With DFT (r2SCAN), we obtain for NiCo<sub>3</sub>La<sub>4</sub>Ca<sub>2</sub> [Cm] a density of electronic states g(E) within roughly 0.4 eV on either side of the Fermi level of 1.031 states/eV per atom, a maximum phonon frequency at Γ (simulation cell) of 178.2 cm-1 and an alloy formation enthalpy from the Cmmm parent compounds CaLa<sub>2</sub>Ni<sub>2</sub> and CaLa<sub>2</sub>Co<sub>2</sub> of 9.899 meV per atom. With DFT (PBEsol), we obtain for stannite ZnCu<sub>2</sub>SiS<sub>4</sub> [I-42m] a wavenumber of the lowest-lying optical phonon at the Brillouin zone centre (negative if imaginary) of 82.31 cm-1. With DFT (r2SCAN), we obtain for SnOsZr [P-62m] a density of electronic states g(E) within roughly 0.2 eV on either side of the Fermi level of 0.376 states/eV per atom. With DFT (r2SCAN), we obtain for cubic double perovskite NbAlSr<sub>2</sub>O<sub>6</sub> a static dielectric constant ε<sub>0</sub> of 25.6. Measurements on it find a static permittivity of 18.7 (polycrystal, 90 K, capacitance bridge). With DFT (r2SCAN), we obtain for Pb<sub>3</sub>Sn<sub>3</sub>S<sub>2</sub>Se<sub>4</sub> [C2] ((010)-plane biaxial strain: +1%) an average volume per atom of 28.1 Å^3/atom. With DFT (PBEsol), we obtain for V2Ga3 [C2/m] (on the lattice of V2Al3) a density of electronic states g(E) within roughly 0.2 eV on either side of the Fermi level of 0.438 states/eV per atom. Calculations on TiZrBa<sub>2</sub>N<sub>4</sub> [P4mm] ((001)-plane biaxial strain: -1.2%) with MACE-MPA-0 (machine-learned potential) yield an average volume per atom of 17.4 Å^3/atom. With DFT (PBEsol), we obtain for VZr<sub>2</sub>HfN<sub>4</sub> [P-6m2] a C33 of 554.8 GPa, a C44 of 104.2 GPa, a Voigt-Reuss-Hill Poisson ratio ν<sub>VRH</sub> of 0.281, a polycrystalline longitudinal elastic wave velocity v<sub>l</sub> of 7.191 km/s, an isotropic aggregate V<sub>S</sub> of 3.969 km/s and a Debye temperature from elastic constants of 594.9 K.